DFT results

compound, space group, case, lab value, functional, remark, result
InGaWO6, P-31c, -1% uniaxial strain along [0001], -, DFT-HSE06, -, theoretical band-gap energy 4.1 eV
tetragonal Co2 Pd1 Pt1, No. 123, FM ordering, -, DFT-r2SCAN, -, mean atomic volume 13 Å³/atom
orthorhombic Co4 Fe1 Pd2 Pt3, No. 25, -, -, DFT-PBEsol, -, magnetization M 1.2 μ_B/atom
tetragonal Pd2 Pt5 Zn1, No. 139, -1.2% biaxial strain parallel to (100), -, DFT-r2SCAN, -, lattice parameter c 15.54 angstrom; calculated density 17.54 g/cm^3; average distance from each atom to its closest neighbor 2.711 angstrom; d_min(Pt–first shell) 2.700 angstrom; maximum first-shell bond length around platinum 2.836 angstrom; εzz (z normal to the (100) plane) 1.623 %
rhombohedral Al3 Co3 Ti2, No. 166, -, -, DFT (LDA), doubtful: it includes the strain energy of another functional's geometry, E_form -0.4 eV/atom
TiRuIr2Si5, P3m1, -, -, PET-OMat-S (machine-learned potential), without LO-TO splitting, maximum zone-center phonon frequency (no LO-TO splitting) 325 1/cm
orthorhombic ordered Ga0.25Al0.75P, No. 25, -1.5% biaxial strain parallel to (100), -, QSGW, -, theoretical band-gap energy 2.3 eV
EuHCl, P4/nmm, +1% uniaxial strain along [110], -, WC, -, maximum local spin moment 6.828 μB
monoclinic I6 Mg1 Sn2, No. 12, cell parameters taken from MgGe2I6, -, rev-vdW-DF2, -, theoretical band-gap energy 1.8 eV
hexagonal C2 Se1 Sn1 Ti4, No. 187, -, -, PET-OMAD-S (machine-learned potential), -, lowest zone-centre optic mode frequency (negative when imaginary) 79.87 1/cm
β-quartz GeO2, No. 180, -, -, rev-vdW-DF2, -, effective mass of electrons 0.38 m0
rhombohedral ordered Sr1.5Ca2.5NiS6, No. 155, -2.4% biaxial strain parallel to (11-20), -, PET-OMAD-S (machine-learned potential), -, mean atomic volume 21 Å³/atom
MoNi3, Pmmn, -, volume = 11.90 Å³/atom (diffraction), DFT-HSE06, -, mean atomic volume 11 Å³/atom
tetragonal Ca1 Ni1 Sn1, No. 129, -, -, DFT-r2SCAN, -, mean atomic volume 22 Å³/atom
ScAl6BN8, P3m1, -, -, HISS+SOC, -, theoretical smallest direct gap 4.928 eV
tetragonal Ag1 Ca1 F1 Te1, No. 129, "uniaxially strained by +1% along [001], zero transverse strain", -, DFT-r2SCAN, -, effective mass of electrons 0.26 m0